NiSb2 (Pnnm), (010) surface, 12.6 Å film; GGA-PBEsol; density of electronic states g(E) within roughly 0.2 eV on either side of the Fermi level: 0.515 states/eV per atom
Nb2AgLiN3F3 (C2, #5); GGA-PBEsol; frequency of the highest optical mode at Γ in the computed cell: 1029 cm-1
Ta2HfO6 (P-3m1, #164); GGA-PBE; cell volume per atom: 10.5 Å³ per atom
NbTaC2 (P-6m2, #187), (11-20) slab, 5.6 Å slab; GGA-PBEsol; workfunction: 4.08 eV
ZnCdSb4 (F222, #22); GGA-PBE; length of lattice vector a: 4.974 Å; b-axis lattice constant: 11.96 Å; unit-cell parameter c: 12.35 Å; D_calc: 6.010 g/cm^3; average nearest-neighbour interatomic distance: 2.802 Å; shortest interatomic distance d_min: 2.771 Å
alpha-PbO2-type tin dioxide, (100) slab, 4.8 Å slab; PBE+rVV10L; conduction band minimum below the vacuum level: 6.60 eV [experimental value: SnO2 (P42/mnm): electron affinity 4.8 eV]
alpha-AgF2 (Pbca), sheet, 1 layer; DFT-LDA; density of electronic states g(E) within roughly 0.2 eV on either side of the Fermi level: 0.815 states/eV per atom
WMoSe4 (Pmmn); PET-MAD-S 1.6+D3(BJ) (machine-learned potential); E_f: -0.69 eV/atom
alpha-manganese telluride; PET-OMat-S (machine-learned potential) (remark: not the ground state); E_f: -0.12 eV/atom [experimental value: formation enthalpy -111.3 kJ/mol (NiAs type)]
rock-salt yttrium nitride (Fm-3m, #225); PET-MAD-S 1.6 (machine-learned potential); cell volume per atom: 14.8 Å³ per atom [experimental value: volume 14.65 Å³/atom (diffraction)]
trigonal tellurium (P3121, #152), (0001) slab, 8.0 Å slab; GGA-PBE; average nearest-neighbour interatomic distance: 2.745 Å; film thickness t from the outermost nuclear positions: 5.196 Å; shortest interatomic distance d_min: 2.745 Å
ReMo2TiS8 (Pmm2, #25), Ti_Mo^{0} center (site 1 of 2), simulation box of 24 atoms; GFN1-xTB (tight binding) (remark: doubtful: it relaxed to a cell whose proportions differ from the given one's by over 8%); density of electronic states g(E) within roughly 0.4 eV on either side of the Fermi level: 0.500 states/eV per atom